DFT results

compound	symmetry	case	theory	remark	result	experimental value
ScCoH2	Pmmm	-	LDA	doubtful: it includes the strain energy of another functional's geometry	ΔEf -0.38 eV/atom	-
Li2VNbO6	Amm2	-	SevenNet-0 (machine-learned potential)	-	Hill shear modulus 17.05 GPa; Young's modulus E in the Hill approximation 46.80 GPa; Poisson's ratio (Voigt–Reuss–Hill average) 0.373; longitudinal sound velocity vl (polycrystalline) 5.244 km/s; polycrystalline transverse sound velocity 2.363 km/s; ΘD (elastic) 330.8 K	-
2H-CuGaO2	P63/mmc	+1.6% biaxial strain in the (0001) plane, other dimensions held	AM05	-	wavenumber of the lowest-lying optical phonon at the Brillouin zone centre (negative if imaginary) 42.14 cm-1	-
Cu6SeS5	P3m1	at 1.5 GPa	PBE+D3(BJ)	-	electronic density of states near the Fermi level (within about 0.4 eV) 0.326 states/eV per atom	-
InGaAsSb	R3m	-	PBE+D3(BJ)	-	V/N 29.2 A^3/atom	-
TaRu	R-3m	-	LDA	-	electronic density of states near the Fermi level (within about 0.2 eV) 1.179 states/eV per atom; Fermi-surface average of vF 4.323 10⁵ m/s	-
α-quartz-type GaAsO4	P3121	-	PET-MAD-S 1.6 (machine-learned potential)	-	V/N 13.8 A^3/atom	volume = 13.61 Å³/atom (173 K, diffraction)
Hf2Ti3O10	C2/m	-	MACE-MPA-0 (machine-learned potential)	-	ΔEf -3.21 eV/atom	-
MnCl2	C2/m	-	LDA	-	calculated band-gap energy 1.42 eV	-
BC8 C	-	-	Tersoff (force field)	-	V/N 5.5 A^3/atom	C (Fd-3m): volume = 5.67 Å³/atom (313 K, diffraction)
LuTiTeO6	P312	-	MACE-MPA-0 (machine-learned potential)	-	incompressibility 149 GPa	-
HfV2C2Si	P3m1	-	PBE	-	crystallographic density Dx 7.597 g/cm3; average nearest-neighbor distance 2.188 Å; a-axis lattice constant 3.091 Å; length of lattice vector c 8.780 Å; average V-site bond length (first coordination sphere) 2.101 Å	-